DFT results

Al (Fm-3m); SCAN; atomic volume: 16.1 Å³/atom; vs observed: volume = 16.60 Å³/atom (diffraction)
2H-SnS2; BEEF-vdW (remark: without LO-TO splitting); maximum zone-center phonon frequency (no LO-TO splitting): 328 cm-1; vs observed: highest zone-centre phonon = 339 cm⁻¹ (single crystal, room-temperature far-infrared reflectivity)